{"compound": "B1 MgO", "system": "under 6 GPa", "method": "rigid-ion Morse (force field)", "average volume per atom [Å^3/atom]": 9.2, "measured": "MgO (Fm-3m) at ambient pressure: volume = 9.34 Å³/atom (300 K, diffraction)"}
{"compound": "layered hexagonal MoMgN₂", "system": "(0001) in-plane biaxial strain of +1%", "method": "PBE", "average volume per atom [Å^3/atom]": 10.1, "measured": "unstrained MoMgN2 (P63/mmc): volume = 9.68 Å³/atom (298 K, diffraction)"}